First-principles data

TlRbBr4 (P21/c) | WC (remark: doubtful: it includes the strain energy of another functional's geometry) | heat of formation -1.01 eV/atom
cadmium metastannate (CdSnO3) (Cm) | SCAN (remark: doubtful: it includes the strain energy of another functional's geometry) | heat of formation -1.55 eV/atom
WGeSi (I4mm) | r2SCAN+rVV10 | density of states within about 0.2 eV of the Fermi energy 0.121 states/eV per atom
Bi2In2Pd3 (C2/m) | PBEsol | density of states within about 0.2 eV of the Fermi energy 0.426 states/eV per atom
ordered AlP0.5Sb0.5 (R3m), P = 4 GPa | GW (G0W0@PBEsol) | computed bandgap 0.91 eV
TiHfN (Cmmm), (010)-plane biaxial strain: -2% | PBE | volume per atom 13.5 Å^3/atom
In3P2As (Pmm2) | PET-OMat-S+D3(BJ) (machine-learned potential) | incompressibility 61 GPa
SbAlNP (P3m1) | r2SCAN+D3(BJ) (remark: doubtful) | density of states within about 0.2 eV of the Fermi energy 0.048 states/eV per atom
Ni2CoFe2Mn (P2/m), uniaxial strain ∥ [010]: +1.6% | LDA | computed bandgap 0.00 eV
Ti2ScKO6 (I-42m) | PW91 | computed minimum direct band gap 2.071 eV
CaCuO2 (P4/mmm) | PBEsol | DOS at E_F 0.178 states/eV per atom | mean Fermi velocity ⟨v_F⟩ 6.723 10⁵ m/s
ReMo2TiS8 (P3m1), (0001)-plane biaxial strain: +2% | PBE+D3(BJ) | volume per atom 18.0 Å^3/atom
SnO (Pmn21), +1.5% shear strain between [001] and [100] | PBE+D3(BJ) | ε(0) 15.1 [measured: unstrained SnO (tP4, P4/nmm): static permittivity = 9.72]
WVS4, sheet, +2.4% biaxial strain in its plane | PBE (remark: without LO-TO splitting) | highest optical phonon frequency at Γ 387 1/cm
MoWTaN3 (R3), (0001)-plane biaxial strain: +1.5% | PBE | minimum optical phonon frequency ω_min at the Γ point (imaginary modes negative) 143.6 1/cm
WMoN2 (Imm2), +1.6% biaxial strain in the (010) plane, other dimensions held | PBEsol | density of states within about 0.2 eV of the Fermi energy 0.430 states/eV per atom | E(ε) − E(0) 13.02 meV/atom | average in-plane normal stress (+ tensile, − compressive) 12.98 GPa
ordered Mg0.4Zn0.6O (Imm2), under biaxial strain of -2.25% in the (001) plane, other dimensions fixed | r2SCAN+D3(BJ) (remark: doubtful) | hole eff. mass (directional harmonic avg.) 0.924 m_0
Zn10SSe8Te (Cm), -2% biaxial strain in the (001) plane | PBE+D3(BJ) | effective mass of electrons 0.11 m_0
cubic cesium lead trichloride (Pm-3m) | PBEsol | crystal density 4.182 g/cc | average nearest-neighbor distance 3.041 Å | lattice parameter a 5.617 Å | mean bond length between the Cl site and its 2 nearest neighbours 2.809 Å [measured: density = 4.168 g/cm³ (cubic perovskite, 323 K, X-ray density), a = 5.605 Å (diffraction)]
AlInS3 (Cm) | r2SCAN+D4 | hole eff. mass (directional harmonic avg.) 0.768 m_0
Sn3GeSi2N8 (C2), -0.8% uniaxial strain along [010] | PBE | maximum distance from Ge to its first-shell neighbors 1.911 Å | avg. transverse strain ε_T 0.315 %
Hf4TiC5 (Immm), +0.8% biaxial strain in the (100) plane | MACE-MPA-0 (machine-learned potential) | volume per atom 12.3 Å^3/atom
Tb2PdNi2 (P4/mbm) | PBE | lattice parameter a 7.119 Å | length of lattice vector c 3.679 Å
WTaC2 (R-3m), uniaxial strain ∥ [1-100]: +2.4% | rev-vdW-DF2 | mean Fermi velocity ⟨v_F⟩ 7.050 10⁵ m/s